DFT results

r²SCAN predicts that WO2 [Pbcn] has a formation energy of -2.1 eV/atom. Experimentally, WO2 (P21/c) has a formation enthalpy of -589.6 kJ/mol, or -2.037 eV/atom (298 K, Kubaschewski thermochemical tables).
GGA-PBEsol gives Cu2MnAl-type GaCrFe2 a formation energy of -0.1 eV/atom.